{"formula": "(10-10)-oriented hexagonal LiZnSb surface", "case": "11.6 Å film", "xc": "PBE", "surface energy γ [J m⁻²]": 0.70}
{"formula": "ZrTiO4", "sg": "P21/m, monoclinic", "xc": "PBEsol", "volume [Å^3/atom]": 18.6}
{"formula": "HfTi2N3", "sg": "P-3m1, trigonal", "case": "neutral Ti vacancy defect, 24-atom cell, from the pure elements", "xc": "PET-OMat-S (machine-learned potential)", "formation energy E_f [eV]": 3.03}
{"formula": "NaS", "sg": "P31m, trigonal", "case": "neutral Na self-interstitial, 36-atom cell", "xc": "rSCAN", "remark": "doubtful", "calculated widest DOS gap near the Fermi level EF [eV]": 0.603}
{"formula": "(100)-oriented Ge2Si surface", "sg": "C2/m, monoclinic", "case": "6.0 Å film, hydrogen-capped", "xc": "PBE", "calculated VBM–CBM gap [eV]": 1.48}
{"formula": "(101)-oriented Zr4CuHg surface", "sg": "P4/mmm, tetragonal", "case": "6.2 Å film", "xc": "PBE", "nearest-neighbor distance averaged over all atoms [Å]": 2.905, "extent of the slab's atomic coordinates along the surface normal [Å]": 5.334, "min. internuclear distance [Å]": 2.784}
{"formula": "(010)-oriented Li2CoTiO4 surface", "sg": "C2/m, monoclinic", "case": "5.9 Å film", "xc": "rigid-ion Morse (force field)", "surface energy γ [J m⁻²]": 1.61}
{"formula": "rock-salt NaBr", "sg": "Fm-3m", "case": "(110) surface, 10.6 Å film", "xc": "PBE+D4", "surface energy γ [J m⁻²]": 0.34, "expt.": "NaBr (Fm-3m): surface energy = 0.178 J/m² ((001) face, extrapolated to 0 K, cleavage or contact angle)"}
{"formula": "ZrTiCu2", "sg": "Cm, monoclinic", "case": "substitutional Ag on the Ti site (6-fold site), 25% Ag", "xc": "PBEsol", "D(E) averaged from about 0.4 eV below to about 0.4 eV above EF [states/eV per atom]": 0.960}
{"formula": "PtSe2", "sg": "Pa-3, cubic", "xc": "MACE-MPA-0 (machine-learned potential)", "volume [Å^3/atom]": 20.0, "expt.": "PtSe2 (P-3m1): volume = 20.18 Å³/atom (diffraction)"}
{"formula": "SiSn", "sg": "Imm2, orthorhombic", "xc": "PET-OMat-S (machine-learned potential)", "formation energy [eV per atom]": 0.16}
{"formula": "M'-YTaO4", "case": "neutral Y-on-Ta antisite, 24-atom cell, from the pure elements", "xc": "PW91", "remark": "doubtful: it includes the strain energy of another functional's geometry", "formation energy E_f [eV]": 4.08}
{"formula": "Cr", "case": "(001) film, about 10 Å thick, with Ni for the outermost Cr", "xc": "PBE", "remark": "doubtful", "D(E) averaged from about 0.2 eV below to about 0.2 eV above EF [states/eV per atom]": 1.167, "spin polarization ratio near the Fermi energy [%]": 25.91, "maximum atom-resolved spin moment [Bohr magnetons]": 1.289}
{"formula": "W2B", "sg": "I4/mcm, tetragonal", "case": "neutral W vacancy defect, under -2% of biaxial strain in the (001) plane, 24-atom cell, W-rich", "xc": "LAK", "remark": "doubtful: it includes the strain energy of another functional's geometry", "formation energy E_f [eV]": 2.40}
{"formula": "(001)-oriented TiSe surface", "sg": "Pnma, orthorhombic", "case": "12.5 Å film", "xc": "r2SCAN", "work function Φ [eV]": 3.96}
{"formula": "Ag3O4", "sg": "P21/c", "case": "(010) surface, 13.8 Å film", "xc": "PBE", "work function Φ [eV]": 6.06}